Simulation summary

formula  symmetry  case  method  remark  result  experimental value
H2AlCoO4  Cm  -  vdW-DF-cx  -  average volume per atom 7.8 A^3/atom  -
RhBr3 (rhodium tribromide)  C2/m  P = 2 GPa  HSE06+D3  -  maximum distance from Rh to its first-shell neighbors 2.464 Å; volume change -8.582 %  -
KLaPo2  P63/mmc  -  DFT (PBEsol)  -  E_f -1.19 eV atom⁻¹  -
HfWC  P31m  -  DFT (PBEsol)  -  average DOS within approximately ±0.2 eV of the Fermi level 0.470 states/eV per atom; Voigt–Reuss–Hill shear modulus 139.2 GPa; E_Hill 354.7 GPa; elastic stiffness c11 440.2 GPa; elastic stiffness c12 163.2 GPa; elastic stiffness c13 173.4 GPa  -
RuCu  P4/mmm  -  DFT-LDA  -  average DOS within approximately ±0.2 eV of the Fermi level 1.277 states/eV per atom; avg. Fermi velocity vF 4.020 10⁵ m/s  -
ordered In0.75Ga0.25N  I-42m  (001)-plane biaxial strain: +3%  PET-MAD-S 1.6 (machine-learned potential)  -  average volume per atom 14.7 A^3/atom  -
wurtzite zinc(II) oxide  P63mc  sheared by +2.25% between the [0001] and [1-100] axes  r2SCAN meta-GGA  -  theoretical lowest direct bandgap 1.216 eV  unstrained ZnO (wurtzite, P63mc): band gap = 3.37 eV
dhcp Pd  P63/mmc  +1.6% uniaxial strain along [11-20], other dimensions held  HSE12s  -  lowest q = 0 optical phonon frequency ν_opt (minus sign if imaginary) 36.23 1/cm  -
CsAg2RhF6  R-3  [11-20] axis strained uniaxially by +0.8%  r²SCAN+rVV10+SOC  -  strain energy 0.085 meV per atom; uniaxial stress (tension positive) 0.195 GPa  -
Cr3Si-type Nb3Pt  -  -  MS2  -  average DOS within approximately ±0.2 eV of the Fermi level 1.277 states/eV per atom  -
SO2  Fdd2  -  SOGGA  without LO-TO splitting  top zone-centre optical mode 1241 1/cm  SO2 (Aea2): highest zone-centre phonon = 1322 cm⁻¹ (infrared absorption)
LuC8  P6/mmm  -  DFT (PBEsol)  -  average volume per atom 9.9 A^3/atom  -
InAl3Sb4  I-42m  -  DFT (PBEsol)  without LO-TO splitting  top zone-centre optical mode 322 1/cm  -
LiMgSeI  R3m  -  r2SCAN meta-GGA  -  me* 0.26 mₑ  -
Ni2AuAl  P4/mmm  -  DFT (PBEsol)  without LO-TO splitting  top zone-centre optical mode 286 1/cm  -
ZnAl2Se4 (zinc aluminum selenide)  P-42m  [110] axis strained uniaxially by +1.5%  r2SCAN meta-GGA  -  mean transverse strain ε_trans -0.342 %  -
Ti2AlC  R3m  -  SCAN  -  E_f -0.80 eV atom⁻¹  -
ordered Sr1.5Ca0.5SO  P4/mmm  -  rSCAN  -  hole effective mass (harmonic mean over directions) 0.867 mₑ  -
BeScAlSe4  I-4  cell parameters taken from BeGaAlSe4  r2SCAN meta-GGA  -  lowest q = 0 optical phonon frequency ν_opt (minus sign if imaginary) 72.88 1/cm; relative permittivity εr (electronic contribution, averaged over directions) 5.993; orientationally averaged refractive index in the long-wavelength limit 2.448; refractive index difference ne − no 0.020  -
Ag2CdSnSe2S2  Pm  -  r2SCAN meta-GGA  -  average bond length from S to its 4 closest atoms 2.529 Å; average bond length from Se to its 4 closest atoms 2.644 Å  -
Ti2FeB6  R-3m  -  HSE06 hybrid DFT  -  elastic stiffness c13 93.93 GPa; elastic stiffness c33 443.1 GPa; elastic stiffness c44 201.1 GPa; largest atomic spin magnetic moment 3.527 Bohr magnetons; Poisson's ratio νH in the Hill approximation 0.153; polycrystalline longitudinal elastic wave velocity vl 10.81 km s⁻¹  -
La2PtAl3  R-3m  P = 1 GPa  PET-MAD-S 1.6 (machine-learned potential)  without LO-TO splitting  top zone-centre optical mode 300 1/cm  -
Rb2Ba2AsSb  P4mm  -  TASK  doubtful  me* 0.99 mₑ  -
CsAu3Te2  P-3m1  -  MS2  doubtful  me* 0.35 mₑ  -